Relaxed structures from a DFT study of Bi on Se's site in As2Se3 (P21/c)

They can include metastable forms and reference structures, such as a clean host or a free molecule. Learned potentials proposed many of the starting structures, and made any amorphous part.

A periodic cell (As48BiSe71, charge +2, atomic moments summing to 0.6 μB), relaxed in r2SCAN+rVV10:
120
Lattice="0.1042 9.9959 12.0943 -0.1042 9.9959 -12.0943 -12.9675 9.9959 -0.0064" pbc="T T T"
Se -2.549 11.971 -10.645
Se -6.452 15.938 -10.223
As -11.397 18.053 -9.243
As -3.989 12.972 -8.942
Se -4.532 10.877 -7.892
Se -0.154 10.943 -7.852
Se -12.801 17.047 -7.518
Se -8.475 17.071 -7.528
Se -6.685 13.793 -7.241
Se -2.439 13.776 -7.235
As -6.046 11.75 -6.173
As -1.73 11.753 -6.159
As -10.474 22.072 -6.085
As -2.752 8.259 -5.922
As -11.404 18.292 -5.936
As -7.08 18.29 -5.937
Se -2.101 6.207 -4.876
Se -10.734 16.231 -4.919
Se -6.44 16.222 -4.894
Se -2.017 16.194 -4.894
Se -8.955 12.964 -4.586
Se -4.645 12.981 -4.574
Se -0.38 13.041 -4.563
Se -8.968 23.101 -4.537
Se -4.25 9.112 -4.189
Se -12.912 19.112 -4.203
Se -8.583 19.14 -4.226
Se -4.211 19.071 -4.191
As -9.158 17.005 -3.266
As -4.814 7.002 -3.167
As -0.521 6.987 -3.22
As -4.875 16.95 -3.216
As -0.441 16.975 -3.155
As -10.361 11.957 -2.864
As -6.052 21.988 -2.859
As -6.041 11.971 -2.839
As -1.741 11.981 -2.81
As -10.417 22.053 -2.817
Se -2.326 4.08 -1.882
Se -10.96 14.084 -1.899
Se -6.619 14.091 -1.844
Se -2.299 14.101 -1.816
Se -10.99 24.145 -1.779
Se -1.915 7.995 -1.471
Se -1.902 17.945 -1.477
Se -10.558 17.997 -1.516
Se -6.219 18 -1.478
Se -6.215 8.027 -1.44
Se -0.176 1.179 -1.207
Se -8.807 11.198 -1.162
Se -4.459 11.198 -1.169
Se -0.137 11.195 -1.17
Se -8.825 21.226 -1.198
Se -4.495 21.178 -1.193
As -3.828 3.24 -0.157
As -12.507 13.248 -0.215
As -3.818 13.244 -0.105
As -8.157 13.258 -0.143
As -12.487 23.236 -0.082
As -8.142 23.261 -0.126
As -9.1 16.773 -0.003
As -0.529 6.724 0.076
As -4.841 6.761 0.141
As -4.826 16.763 0.133
As -0.514 16.73 0.159
As -9.162 26.776 0.181
Se -4.138 8.814 1.178
Se -8.509 8.851 1.204
Se -12.778 18.718 1.209
Se -4.169 18.815 1.164
Se -12.856 28.801 1.161
Se -8.71 18.783 1.276
Se -11.132 12.027 1.433
Se -6.781 12.048 1.503
Se -2.415 11.999 1.476
Se -11.059 21.994 1.473
Se -6.761 21.992 1.452
Se -10.63 15.736 1.621
Se -2.059 5.863 1.794
Se -6.392 15.945 1.82
Se -2.047 15.901 1.867
Se -10.686 25.928 1.884
As -11.162 17.783 2.714
As -2.627 7.964 2.847
As -6.972 18.044 2.847
As -6.94 8.065 2.858
As -2.618 18.026 2.855
As -12.649 12.985 3.046
As -3.808 13.023 3.199
As -8.089 13.206 3.185
As -12.474 22.975 3.205
As -8.162 23 3.19
Se -4.436 10.91 4.19
Se -0.086 10.86 4.211
Se -9 11.197 4.221
Se -8.723 20.881 4.196
Se -4.046 6.993 4.578
Se -11.006 14.134 4.578
Se -8.309 17.014 4.602
Se -4.047 17.028 4.572
Bi -12.811 16.331 4.788
Se -2.239 13.784 4.872
Se -6.519 13.865 4.882
Se -10.903 23.769 4.867
As -1.601 11.729 5.915
As -5.929 11.783 5.905
As -10.25 21.722 5.915
As -2.663 8.263 6.157
As -11.196 18.144 6.242
As -6.92 18.263 6.21
Se -10.47 16.132 7.312
Se -6.287 16.209 7.262
Se -4.527 12.981 7.514
Se -0.205 12.959 7.508
Se -12.715 19.059 7.915
Se -8.447 19.098 7.926
As -8.914 17 8.991
As -1.634 11.956 9.213
Se -6.513 14.105 10.255
Se -10.429 17.988 10.644

A periodic cell (As24BiSe35, charge +1), relaxed in r2SCAN+rVV10 with forces of up to 0.12 eV/Å left:
60
Lattice="0 9.9959 0 0.1042 0 12.0943 12.9675 0 0.0064" pbc="T T T"
As 8.115 6.76 0.033
As 12.46 6.737 0.328
Se 4.503 8.741 1.121
Se 8.551 8.833 1.136
Se 1.925 1.987 1.47
Se 6.23 1.957 1.473
Se 10.578 1.992 1.492
Se 2.568 5.688 1.701
Se 6.628 5.826 1.759
Se 10.695 5.947 1.801
Se 0.173 8.53 1.927
As 6.099 7.926 2.794
As 10.088 8.075 2.835
As 2.37 7.679 2.956
As 0.517 3.036 3.148
As 4.823 2.972 3.187
As 9.148 3.001 3.191
Se 4.18 0.895 4.248
Se 8.589 0.894 4.225
Se 12.89 0.973 4.259
Bi 0.075 6.843 4.315
Se 4.69 6.876 4.528
Se 8.867 7.016 4.651
Se 6.393 3.782 4.847
Se 2.084 3.9 4.787
Se 10.669 3.853 4.886
As 7.05 1.756 5.922
As 2.697 1.86 5.944
As 11.377 1.836 5.966
As 5.996 8.256 6.142
As 1.523 8.495 6.116
As 10.312 8.287 6.211
Se 2.19 6.391 7.07
Se 6.614 6.189 7.187
Se 11.107 6.26 7.272
Se 8.451 2.991 7.513
Se 4.121 3.073 7.522
Se 12.787 3.05 7.565
Se 4.486 9.135 7.831
Se 8.796 9.089 7.906
Se 0.124 9.245 7.967
As 3.836 7.022 8.767
As 8.189 6.945 8.853
As 12.688 7.081 8.96
As 2.722 2.025 9.233
As 7.062 1.973 9.24
As 11.414 1.986 9.293
Se 2.162 4.13 10.265
Se 6.485 4.075 10.261
Se 10.819 4.098 10.291
Se 6.787 7.969 10.531
Se 2.539 7.972 10.615
Se 11.296 8.029 10.801
Se 4.282 1.183 10.888
Se 8.648 1.181 10.892
Se 12.983 1.199 10.979
As 4.958 3.207 11.96
As 9.29 3.217 11.975
As 0.649 3.268 11.979
As 4.085 6.702 12.053

A periodic cell (As24BiSe35, charge +1), relaxed in r2SCAN+rVV10 with forces of up to 0.10 eV/Å left:
60
Lattice="0 9.9959 0 0.1042 0 12.0943 12.9675 0 0.0064" pbc="T T T"
As 12.399 6.766 0.088
As 8.154 6.715 0.169
As 3.781 6.779 0.264
Se 8.818 8.806 1.13
Se 12.869 8.864 1.113
Se 4.46 8.839 1.215
Se 1.935 2 1.414
Se 6.294 1.995 1.445
Se 10.598 2.016 1.429
Se 10.87 5.86 1.803
Se 6.628 5.939 1.901
Se 2.089 6.031 1.909
As 10.353 7.99 2.813
As 1.419 8.149 2.826
As 6.034 8.075 2.879
As 0.527 2.98 3.115
As 9.156 3.002 3.128
As 4.899 3.05 3.141
Se 8.58 0.891 4.151
Se 12.962 0.908 4.226
Se 4.222 0.967 4.184
Se 8.891 7.05 4.548
Se 4.615 7.055 4.585
Se 2.174 3.862 4.71
Se 6.449 3.81 4.83
Se 10.681 3.792 4.837
Bi 0.222 6.378 4.829
As 2.773 1.829 5.934
As 7.08 1.755 5.878
As 11.415 1.783 5.9
As 10.207 8.441 6.082
As 6.033 8.24 6.204
As 1.893 8.175 6.262
Se 11.148 6.395 7.01
Se 6.664 6.162 7.219
Se 2.543 6.154 7.342
Se 4.22 2.982 7.513
Se 8.485 2.962 7.485
Se 12.803 3.076 7.455
Se 8.802 9.085 7.927
Se 0.346 9.16 7.886
Se 4.578 9.063 7.98
As 8.239 6.919 8.885
As 12.665 7.082 8.862
As 4.094 6.955 9.035
As 7.096 1.946 9.215
As 2.775 1.989 9.226
As 11.418 2.021 9.183
Se 2.213 4.11 10.232
Se 6.532 4.067 10.219
Se 10.818 4.119 10.194
Se 11.135 7.983 10.514
Se 6.867 7.932 10.63
Se 2.567 7.958 10.679
Se 12.977 1.222 10.843
Se 4.332 1.193 10.9
Se 8.7 1.178 10.861
As 5.008 3.238 11.938
As 9.303 3.24 11.906
As 0.667 3.26 11.906

A periodic cell (As24BiSe35, charge +3), relaxed in r2SCAN+rVV10:
60
Lattice="0 9.9959 0 0.1042 0 12.0943 12.9675 0 0.0064" pbc="T T T"
As 8.158 6.715 0.159
As 12.585 6.725 0.173
Se 8.827 8.796 1.139
Se 0.31 8.803 1.199
Se 4.184 8.823 1.32
Se 10.568 1.899 1.468
Se 6.17 2.023 1.505
Se 1.852 2.078 1.481
Se 2.399 5.819 1.753
Se 6.557 5.954 1.837
Se 11.002 5.938 1.861
As 2.1 8.055 2.609
As 10.349 8.062 2.845
As 6.022 8.043 2.879
As 0.254 2.923 3.07
As 9.085 2.904 3.125
As 4.884 3.185 3.206
Se 8.528 0.832 4.221
Se 12.903 0.882 4.281
Se 3.993 1.17 4.253
Se 1.836 4.109 4.65
Se 4.676 7.028 4.594
Se 8.953 7.026 4.567
Se 10.567 3.727 4.881
Se 6.5 3.837 4.862
Bi 12.835 6.156 4.966
As 7.043 1.77 5.929
As 11.345 1.724 5.957
As 2.603 2.062 6.024
As 1.688 8.111 6.103
As 6.042 8.302 6.205
As 10.332 8.264 6.18
Se 2.506 6.127 7.195
Se 6.653 6.21 7.227
Se 11.143 6.159 7.223
Se 8.467 2.957 7.529
Se 12.713 3.025 7.528
Se 4.119 3.123 7.551
Se 0.312 9.078 7.866
Se 4.498 9.137 7.873
Se 8.924 9.021 7.957
As 8.213 6.897 8.916
As 4.051 7 8.855
As 12.796 7.008 8.962
As 7.056 1.969 9.252
As 11.329 1.966 9.261
As 2.673 2.096 9.273
Se 6.543 4.091 10.278
Se 10.786 4.083 10.268
Se 2.079 4.184 10.306
Se 11.293 7.917 10.633
Se 2.533 8 10.551
Se 6.87 7.957 10.645
Se 8.634 1.155 10.903
Se 12.946 1.187 10.886
Se 4.249 1.277 10.919
As 0.528 3.255 11.942
As 9.283 3.194 11.97
As 4.96 3.305 11.964
As 3.931 6.744 12.08

A periodic cell (As48BiSe71, charge +3), relaxed in r2SCAN+rVV10:
120
Lattice="0.1042 9.9959 12.0943 -0.1042 9.9959 -12.0943 -12.9675 9.9959 -0.0064" pbc="T T T"
Se -2.559 11.939 -10.634
Se -6.426 15.905 -10.208
As -11.357 18.029 -9.245
As -4.032 12.91 -8.943
Se -4.57 10.822 -7.883
Se -0.2 10.877 -7.849
Se -12.773 17.033 -7.519
Se -8.454 17.051 -7.527
Se -2.51 13.702 -7.199
Se -6.693 13.752 -7.244
As -6.068 11.716 -6.154
As -1.75 11.683 -6.138
As -10.477 22.007 -6.069
As -2.731 8.245 -5.91
As -11.376 18.278 -5.941
As -7.053 18.276 -5.949
Se -2.088 6.19 -4.858
Se -10.707 16.208 -4.929
Se -6.432 16.193 -4.906
Se -1.93 16.184 -4.87
Se -8.977 12.951 -4.577
Se -4.668 12.95 -4.562
Se -0.399 13.003 -4.566
Se -8.976 23.078 -4.551
Se -4.223 9.096 -4.171
Se -4.156 19.028 -4.151
Se -12.868 19.091 -4.194
Se -8.538 19.112 -4.219
As -9.119 16.962 -3.291
As -4.789 6.974 -3.174
As -0.48 6.962 -3.219
As -4.9 16.909 -3.205
As -0.309 17.015 -3.111
As -10.389 11.97 -2.842
As -6.062 11.952 -2.819
As -1.767 11.977 -2.798
As -6.061 21.977 -2.847
As -10.43 22.053 -2.815
Se -2.343 4.066 -1.866
Se -10.992 14.101 -1.877
Se -6.646 14.078 -1.84
Se -2.318 14.103 -1.821
Se -11.002 24.149 -1.791
Se -1.848 17.931 -1.484
Se -10.544 17.976 -1.55
Se -6.206 17.999 -1.472
Se -6.205 7.968 -1.435
Se -1.839 7.961 -1.432
Se -0.176 1.18 -1.191
Se -4.465 11.195 -1.157
Se -0.137 11.205 -1.179
Se -8.828 21.224 -1.203
Se -4.5 21.162 -1.186
Se -8.831 11.206 -1.145
As -12.531 13.253 -0.189
As -3.835 3.222 -0.14
As -3.83 13.244 -0.096
As -8.174 13.262 -0.123
As -12.502 23.246 -0.086
As -8.146 23.253 -0.12
As -9.141 16.72 -0.04
As -0.381 6.768 0.11
As -4.808 16.756 0.132
As -4.823 6.72 0.151
As -0.478 16.705 0.175
As -9.146 26.744 0.159
Se -8.495 8.819 1.186
Se -4.144 8.795 1.17
Se -12.614 18.819 1.163
Se -4.162 18.805 1.17
Se -12.828 28.783 1.169
Se -8.793 18.786 1.315
Se -6.805 12.039 1.515
Se -2.423 12 1.481
Se -11.144 12.05 1.463
Se -11.071 22.019 1.481
Se -6.784 21.953 1.452
Se -10.573 15.804 1.726
Se -6.396 15.934 1.81
Se -1.891 5.94 1.865
Se -2.028 15.883 1.866
Se -10.653 25.901 1.878
As -10.852 18.041 2.6
As -6.924 8.042 2.847
As -2.585 8.048 2.836
As -6.925 18.002 2.884
As -2.595 18.011 2.851
As -12.701 12.936 3.079
As -3.824 13.009 3.208
As -8.102 13.177 3.215
As -12.488 22.989 3.225
As -8.183 22.959 3.197
Se -4.446 10.889 4.193
Se -0.113 10.87 4.215
Se -9.012 11.16 4.223
Se -8.753 20.844 4.214
Se -3.961 6.996 4.569
Se -8.258 16.983 4.612
Se -4.033 17.02 4.572
Se -11.098 14.067 4.659
Se -6.52 13.832 4.9
Se -2.255 13.783 4.877
Se -10.894 23.766 4.875
Bi -0.107 6.116 4.998
As -1.619 11.731 5.929
As -5.926 11.752 5.922
As -10.287 21.71 5.933
As -11.288 18.094 6.127
As -2.631 8.286 6.169
As -6.89 18.264 6.23
Se -10.508 16.12 7.256
Se -6.271 16.192 7.26
Se -4.529 12.965 7.524
Se -0.219 12.953 7.522
Se -12.667 19.073 7.881
Se -8.461 19.098 7.898
As -8.947 17 8.942
As -1.646 11.945 9.229
Se -6.522 14.098 10.256
Se -10.418 17.988 10.634

A periodic cell (As48BiSe71, charge +3), relaxed in r2SCAN+rVV10:
120
Lattice="0.1042 9.9959 12.0943 -0.1042 9.9959 -12.0943 -12.9675 9.9959 -0.0064" pbc="T T T"
Se -2.567 11.967 -10.637
Se -6.42 15.933 -10.206
As -11.388 18.063 -9.251
As -4.031 12.947 -8.942
Se -4.572 10.859 -7.882
Se -0.214 10.912 -7.854
Se -12.8 17.068 -7.525
Se -8.466 17.092 -7.539
Se -6.708 13.775 -7.251
Se -2.496 13.738 -7.208
As -6.072 11.747 -6.153
As -1.761 11.715 -6.139
As -10.48 22.035 -6.074
As -11.4 18.315 -5.952
As -7.071 18.312 -5.956
As -2.77 8.284 -5.928
Se -2.127 6.228 -4.88
Se -10.728 16.243 -4.947
Se -6.462 16.229 -4.911
Se -1.902 16.199 -4.877
Se -8.988 12.977 -4.582
Se -4.671 12.99 -4.566
Se -0.398 13.023 -4.564
Se -8.981 23.091 -4.543
Se -4.254 9.128 -4.178
Se -4.147 19.031 -4.156
Se -12.9 19.123 -4.208
Se -8.556 19.154 -4.229
As -9.146 17.006 -3.307
As -4.796 7.007 -3.165
As -0.514 6.991 -3.244
As -4.921 16.921 -3.21
As -0.307 17.034 -3.097
As -6.062 21.998 -2.853
As -10.391 11.996 -2.84
As -6.066 11.992 -2.821
As -1.772 12 -2.801
As -10.441 22.057 -2.814
Se -2.353 4.098 -1.876
Se -11.005 14.124 -1.883
Se -6.651 14.12 -1.845
Se -2.315 14.13 -1.825
Se -11.006 24.155 -1.789
Se -10.582 18.013 -1.57
Se -1.871 7.988 -1.454
Se -1.868 17.937 -1.491
Se -6.216 18.036 -1.488
Se -6.204 8.007 -1.422
Se -0.186 1.202 -1.199
Se -4.468 11.229 -1.161
Se -0.147 11.22 -1.181
Se -8.83 21.231 -1.207
Se -4.497 21.186 -1.195
Se -8.83 11.239 -1.143
As -12.543 13.273 -0.194
As -3.841 3.246 -0.148
As -8.177 13.298 -0.128
As -3.833 13.279 -0.101
As -9.161 16.775 -0.07
As -12.509 23.258 -0.085
As -8.153 23.257 -0.117
As -4.821 6.743 0.149
As -0.426 6.762 0.073
As -4.835 16.793 0.129
As -0.509 16.719 0.182
As -9.152 26.77 0.174
Se -12.658 18.802 1.142
Se -8.498 8.849 1.19
Se -4.121 8.809 1.174
Se -4.188 18.842 1.166
Se -12.87 28.802 1.167
Se -8.908 18.807 1.371
Se -6.79 21.947 1.447
Se -2.431 12.028 1.475
Se -11.161 12.065 1.458
Se -6.807 12.08 1.515
Se -11.082 22.018 1.475
Se -10.595 15.766 1.642
Se -1.921 5.917 1.831
Se -6.436 15.98 1.803
Se -2.067 15.907 1.87
Se -10.668 25.933 1.887
As -10.943 17.949 2.599
As -2.574 8.019 2.835
As -6.921 8.071 2.842
As -2.629 18.04 2.848
As -6.981 18.038 2.885
As -12.711 12.971 3.075
As -3.827 13.034 3.206
As -8.11 13.214 3.214
As -12.496 22.992 3.216
As -8.189 22.959 3.191
Se -4.457 10.915 4.184
Se -0.116 10.877 4.213
Se -9.018 11.194 4.213
Se -8.759 20.851 4.224
Se -3.97 7.003 4.572
Se -8.276 17.004 4.629
Se -4.082 17.057 4.563
Se -11.1 14.105 4.651
Se -2.254 13.801 4.873
Se -6.522 13.863 4.896
Se -10.897 23.775 4.861
Bi -0.054 6.193 5.013
As -1.621 11.748 5.926
As -5.932 11.781 5.915
As -10.3 21.728 5.937
As -2.635 8.292 6.158
As -11.253 18.129 6.177
As -6.894 18.298 6.234
Se -10.486 16.143 7.292
Se -6.287 16.228 7.273
Se -4.534 12.989 7.519
Se -0.224 12.98 7.515
Se -12.658 19.099 7.913
Se -8.457 19.127 7.912
As -8.925 17.033 8.97
As -1.653 11.976 9.223
Se -6.535 14.11 10.258
Se -10.424 18.009 10.646

A periodic cell (As24BiSe35, charge +3), relaxed in r2SCAN+rVV10 with forces of up to 0.11 eV/Å left:
60
Lattice="0 9.9959 0 0.1042 0 12.0943 12.9675 0 0.0064" pbc="T T T"
As 3.841 6.56 0.101
As 12.468 6.714 0.128
As 8.048 6.672 0.24
Se 0.283 8.778 1.129
Se 8.705 8.791 1.108
Se 4.132 8.723 1.32
Se 1.938 1.968 1.428
Se 10.545 2.005 1.441
Se 6.242 1.947 1.451
Se 2.293 5.728 1.81
Se 10.956 5.961 1.887
Se 6.508 5.951 1.991
As 2.039 7.993 2.551
As 10.248 8.092 2.812
As 5.961 8.09 2.949
As 0.542 2.964 3.126
As 4.818 2.979 3.143
As 9.119 3.026 3.135
Se 12.647 0.881 4.141
Se 4.216 0.889 4.194
Se 8.536 0.922 4.17
Se 8.803 7.039 4.52
Se 4.611 7.086 4.71
Se 2.02 3.814 4.805
Se 6.354 3.788 4.825
Se 10.676 3.849 4.812
Bi 12.919 8.097 5.169
As 2.703 1.786 5.893
As 7.029 1.761 5.898
As 11.253 1.851 5.957
As 10.008 8.377 6.182
As 6.147 8.225 6.323
As 2.382 8.467 6.389
Se 11.153 6.36 7.04
Se 6.715 6.069 7.231
Se 2.485 6.245 7.163
Se 4.127 2.937 7.496
Se 8.447 2.96 7.496
Se 12.747 3.036 7.484
Se 0.267 9.23 7.73
Se 8.692 9.012 8.076
Se 4.728 8.947 8.172
As 12.671 7.081 8.841
As 4.109 6.745 8.949
As 8.168 6.825 9.001
As 2.715 1.923 9.223
As 7.069 1.93 9.226
As 11.364 1.978 9.215
Se 2.152 4.045 10.208
Se 6.467 4.036 10.222
Se 10.819 4.09 10.223
Se 2.594 7.781 10.593
Se 11.212 7.955 10.567
Se 6.723 7.856 10.702
Se 12.927 1.129 10.866
Se 4.28 1.157 10.908
Se 8.662 1.171 10.875
As 0.609 3.17 11.904
As 4.971 3.192 11.944
As 9.271 3.232 11.922

A periodic cell (As24BiSe35, charge +2, atomic moments summing to 0.7 μB), relaxed in r2SCAN+rVV10 with forces of up to 0.12 eV/Å left:
60
Lattice="0 9.9959 0 0.1042 0 12.0943 12.9675 0 0.0064" pbc="T T T"
As 3.907 6.565 0.137
As 12.503 6.661 0.104
As 8.135 6.648 0.179
Se 0.298 8.752 1.053
Se 8.782 8.77 1.055
Se 4.369 8.703 1.217
Se 1.937 1.966 1.447
Se 10.534 1.982 1.446
Se 6.228 1.97 1.456
Se 2.346 5.771 1.868
Se 11.003 5.937 1.885
Se 6.647 5.921 1.965
As 1.976 8.005 2.593
As 10.307 8.073 2.78
As 6.062 8.071 2.897
As 0.494 2.928 3.129
As 4.81 3 3.157
As 9.118 2.996 3.154
Se 12.665 0.8 4.137
Se 4.205 0.902 4.193
Se 8.525 0.892 4.18
Se 8.91 7.074 4.542
Se 4.644 7.119 4.631
Se 1.957 3.797 4.81
Se 6.361 3.8 4.829
Se 10.675 3.797 4.84
Bi 0.074 7.849 4.789
As 2.696 1.783 5.897
As 7.019 1.765 5.895
As 11.279 1.786 5.967
As 10.184 8.406 6.152
As 6.115 8.261 6.256
As 2.082 8.587 6.495
Se 11.326 6.389 6.975
Se 2.468 6.315 7.126
Se 6.753 6.126 7.168
Se 4.097 2.968 7.493
Se 8.445 2.962 7.492
Se 12.751 2.991 7.495
Se 8.826 9.021 8.027
Se 4.738 9.008 8.122
Se 0.438 9.254 8.176
As 4.097 6.811 8.887
As 8.258 6.826 8.911
As 12.767 7.05 8.885
As 7.043 1.943 9.213
As 2.695 1.955 9.237
As 11.369 1.966 9.246
Se 2.139 4.076 10.232
Se 6.458 4.051 10.219
Se 10.805 4.085 10.233
Se 2.645 7.786 10.63
Se 6.821 7.834 10.624
Se 11.222 7.894 10.581
Se 4.263 1.161 10.906
Se 8.615 1.171 10.875
Se 12.941 1.196 10.916
As 4.953 3.204 11.939
As 9.264 3.22 11.927
As 0.622 3.237 11.954

A periodic cell (As24BiSe35, charge +2, atomic moments summing to 0.7 μB), relaxed in r2SCAN+rVV10 with forces of up to 0.11 eV/Å left:
60
Lattice="0 9.9959 0 0.1042 0 12.0943 12.9675 0 0.0064" pbc="T T T"
As 3.843 6.702 0.01
As 12.513 6.71 0.145
As 8.146 6.752 0.17
Se 8.816 8.836 1.117
Se 0.308 8.77 1.165
Se 4.088 8.774 1.377
Se 1.875 2.017 1.472
Se 6.219 1.964 1.485
Se 10.54 2.016 1.47
Se 2.371 5.721 1.712
Se 10.954 5.94 1.853
Se 6.55 5.963 1.857
As 2.024 7.92 2.628
As 10.365 8.08 2.827
As 6.004 8.043 2.893
As 0.424 2.995 3.159
As 4.798 2.991 3.185
As 9.095 3.008 3.161
Se 4.154 0.91 4.246
Se 8.546 0.905 4.204
Se 12.853 0.903 4.236
Se 8.912 7.125 4.547
Se 4.68 7.039 4.628
Se 2.012 3.884 4.783
Se 6.346 3.796 4.86
Se 10.626 3.817 4.864
Bi 12.829 6.564 4.948
As 2.651 1.848 5.946
As 7.038 1.771 5.922
As 11.363 1.804 5.936
As 10.284 8.395 6.139
As 1.662 8.335 6.202
As 6.077 8.308 6.217
Se 6.742 6.208 7.189
Se 2.423 6.274 7.157
Se 11.141 6.309 7.154
Se 4.103 3.012 7.528
Se 8.436 2.994 7.518
Se 12.755 3.059 7.526
Se 4.594 9.116 7.946
Se 8.838 9.112 7.95
Se 0.286 9.214 8.005
As 4.037 6.955 8.834
As 8.232 6.968 8.906
As 12.741 7.086 8.955
As 7.038 1.974 9.239
As 11.34 2.032 9.247
As 2.7 1.997 9.251
Se 2.138 4.109 10.272
Se 6.468 4.083 10.26
Se 10.766 4.135 10.27
Se 2.569 7.941 10.55
Se 6.829 7.945 10.642
Se 11.238 7.968 10.645
Se 4.27 1.198 10.925
Se 8.634 1.196 10.889
Se 12.895 1.219 10.918
As 4.959 3.229 11.973
As 9.237 3.246 11.961
As 0.589 3.261 11.96

A periodic cell (As24BiSe35, charge +2, atomic moments summing to 0.7 μB), relaxed in r2SCAN+rVV10:
60
Lattice="0 9.9959 0 0.1042 0 12.0943 12.9675 0 0.0064" pbc="T T T"
As 8.177 6.748 0.142
As 12.587 6.745 0.17
Se 8.819 8.831 1.124
Se 0.338 8.793 1.256
Se 4.248 8.772 1.277
Se 6.238 1.995 1.46
Se 10.584 2.004 1.452
Se 1.918 2.067 1.456
Se 2.424 5.804 1.784
Se 10.982 5.958 1.831
Se 6.632 5.936 1.854
As 2.165 8.049 2.62
As 10.362 8.081 2.839
As 6.067 8.029 2.872
As 0.432 3.007 3.129
As 9.125 2.993 3.135
As 4.844 3.033 3.173
Se 8.573 0.898 4.19
Se 12.872 0.917 4.215
Se 4.175 0.951 4.21
Se 4.702 7.033 4.589
Se 8.939 7.101 4.575
Se 6.41 3.809 4.843
Se 1.981 3.909 4.778
Se 10.632 3.811 4.862
Bi 12.795 6.519 4.92
As 7.069 1.775 5.909
As 11.385 1.795 5.928
As 2.686 1.866 5.924
As 1.68 8.32 6.124
As 6.064 8.329 6.197
As 10.295 8.371 6.182
Se 2.441 6.273 7.13
Se 6.664 6.229 7.213
Se 11.186 6.289 7.191
Se 8.47 3 7.499
Se 4.135 3.055 7.491
Se 12.788 3.055 7.505
Se 0.33 9.22 7.94
Se 4.555 9.174 7.899
Se 8.826 9.095 7.963
As 4.033 7.016 8.808
As 8.201 6.949 8.913
As 12.837 7.105 8.951
As 7.069 1.991 9.224
As 11.389 2.017 9.235
As 2.732 2.061 9.229
Se 6.527 4.106 10.242
Se 10.819 4.127 10.242
Se 2.162 4.171 10.251
Se 2.563 7.976 10.576
Se 11.322 7.978 10.644
Se 6.819 7.956 10.654
Se 4.295 1.247 10.899
Se 8.657 1.202 10.877
Se 12.964 1.23 10.903
As 9.295 3.246 11.939
As 0.621 3.285 11.934
As 4.992 3.273 11.949
As 3.957 6.67 12.082

A periodic cell (As48BiSe71, charge +2, atomic moments summing to 0.7 μB), relaxed in r2SCAN+rVV10:
120
Lattice="0.1042 9.9959 12.0943 -0.1042 9.9959 -12.0943 -12.9675 9.9959 -0.0064" pbc="T T T"
Se -2.567 11.993 -10.629
Se -6.427 15.909 -10.216
As -11.365 18.022 -9.262
As -4.013 12.963 -8.919
Se -4.567 10.859 -7.892
Se -0.241 10.873 -7.889
Se -12.784 17.025 -7.534
Se -8.458 17.039 -7.539
Se -2.461 13.744 -7.213
Se -6.726 13.761 -7.239
As -6.065 11.729 -6.163
As -1.737 11.711 -6.158
As -10.388 21.783 -6.154
As -11.378 18.265 -5.955
As -7.079 18.284 -5.954
As -2.737 8.269 -5.911
Se -2.098 6.211 -4.863
Se -10.723 16.19 -4.934
Se -6.454 16.207 -4.903
Se -1.904 16.246 -4.917
Se -8.993 12.963 -4.58
Se -4.664 12.974 -4.581
Se -0.349 12.988 -4.584
Se -8.987 23.009 -4.578
Se -4.232 9.105 -4.17
Se -12.86 19.091 -4.204
Se -8.566 19.101 -4.211
Se -4.22 19.05 -4.137
As -9.132 16.942 -3.297
As -4.794 6.977 -3.177
As -0.474 6.965 -3.229
As -4.929 16.935 -3.196
As -0.327 17.062 -3.119
As -10.403 21.992 -2.852
As -6.076 21.988 -2.854
As -10.396 11.984 -2.833
As -6.055 11.974 -2.838
As -1.75 11.986 -2.834
Se -10.991 14.109 -1.853
Se -6.65 14.094 -1.852
Se -2.306 14.112 -1.851
Se -2.343 4.114 -1.843
Se -10.984 24.102 -1.847
Se -6.223 7.973 -1.454
Se -10.541 17.939 -1.524
Se -1.883 17.929 -1.476
Se -1.818 7.968 -1.435
Se -6.251 17.99 -1.44
Se -0.188 1.209 -1.175
Se -8.818 11.211 -1.163
Se -4.456 11.214 -1.182
Se -0.162 11.196 -1.178
Se -8.821 21.194 -1.191
Se -4.498 21.195 -1.193
As -3.851 3.25 -0.131
As -12.505 13.252 -0.136
As -8.153 13.256 -0.122
As -3.828 13.266 -0.125
As -12.492 23.243 -0.126
As -8.165 23.234 -0.123
As -9.124 16.681 -0.024
As -4.831 6.736 0.137
As -0.389 6.746 0.116
As -4.821 16.757 0.143
As -9.155 26.721 0.134
As -0.504 16.701 0.162
Se -8.517 8.797 1.161
Se -4.174 8.807 1.162
Se -12.594 18.785 1.183
Se -4.171 18.817 1.164
Se -12.843 28.776 1.158
Se -8.787 18.755 1.329
Se -11.114 12.008 1.466
Se -6.763 12.024 1.478
Se -2.433 12.032 1.472
Se -11.084 22.013 1.468
Se -6.782 21.954 1.454
Se -10.546 15.759 1.76
Se -6.372 15.924 1.849
Se -1.921 5.946 1.852
Se -2.047 15.896 1.868
Se -10.667 25.891 1.859
As -10.831 17.991 2.621
As -6.938 8.045 2.829
As -2.604 8.055 2.832
As -2.602 18.031 2.846
As -6.913 17.996 2.906
As -12.554 12.976 3.171
As -8.157 13.031 3.209
As -3.841 13.029 3.206
As -12.495 23.004 3.202
As -8.195 22.952 3.19
Se -8.809 10.931 4.203
Se -4.439 10.908 4.194
Se -0.136 10.897 4.21
Se -8.765 20.84 4.218
Se -4 7.052 4.575
Se -8.266 16.998 4.632
Se -4.042 17.044 4.569
Se -10.977 13.833 4.816
Bi -0.168 6.481 4.928
Se -6.584 13.809 4.875
Se -2.265 13.817 4.868
Se -10.895 23.776 4.85
As -5.94 11.758 5.923
As -1.632 11.771 5.932
As -10.302 21.728 5.928
As -2.651 8.337 6.168
As -11.336 18.287 6.167
As -6.878 18.284 6.235
Se -6.26 16.201 7.241
Se -10.582 16.252 7.199
Se -4.553 12.994 7.52
Se -0.228 12.994 7.527
Se -8.405 19.123 7.929
Se -12.706 19.173 7.973
As -8.985 17.006 8.896
As -1.652 11.997 9.249
Se -6.563 14.102 10.245
Se -10.428 17.982 10.619
